DFT results

Q: What does GGA-PBE give for monoclinic HfO2 in P21/c?
A: The volume is 11.7 Å³/atom.
When it is measured, the volume is 11.53 Å³/atom (diffraction).

Task: estimate the GGA-PBEsol result for Ga2AlPAs2 in Pm (+1% biaxial strain in the (001) plane).
Answer: longest distance from Al to its first shell of neighbours 2.459 Å and strain normal to the (001) plane -0.501 %

Q: What does GGA-PBEsol give for WMo3N4 in P63mc?
A: The density of states within about 0.4 eV of the Fermi level is 0.403 states/eV per atom.

Q: What does GGA-PBEsol give for LaFeSi in P4/nmm, tetragonal (-4.5% uniaxial strain along [001]) (remark: without LO-TO splitting)?
A: The highest zone-center phonon is 381 cm-1.